With r2SCAN, we obtain for Ag2Cu3NiSn2 [R3m] (at 3 GPa) a volume per atom of 15.1 Å³/atom.
With RPBE, we obtain for stishovite (SiO2) [P42/mnm] a volume per atom of 8.2 Å³/atom. Measurements on it find a volume of 7.75 Å³/atom (diffraction).
Calculations on LiNi2Sn [Fm-3m] (under biaxial strain of +1% in the (110) plane) with PBE yield a volume per atom of 13.7 Å³/atom. In the lab, unstrained LiNi2Sn (Fm-3m) shows a volume of 13.25 Å³/atom (diffraction).
Calculations on Bi2Sr2MgCu2O8 [I4/mmm] (at 6 GPa) with PBE+D3 yield a volume per atom of 13.4 Å³/atom.
Calculations on InBi [P4/nmm] with r2SCAN+D4 (remark: doubtful: it relaxed to a cell whose proportions differ from the given one's by over 8%) yield a volume per atom of 30.9 Å³/atom. Measurements on it find a volume of 29.88 Å³/atom (diffraction).
Calculations on Sr2RuHfO6 [P4/mmm] with PBE yield a volume per atom of 13.4 Å³/atom.
With MACE-MPA-0+D3(BJ) (machine-learned potential), we obtain for Cd4HgTe5 [Cm] a volume per atom of 35.1 Å³/atom.
Calculations on NbPO5 [Cc] with PBE (remark: doubtful: the cell's symmetry or starting geometry may have kept it from a lower structure) yield a volume per atom of 12.0 Å³/atom. In experiments on NbPO5 (P4/n), the volume is 11.97 Å³/atom (diffraction).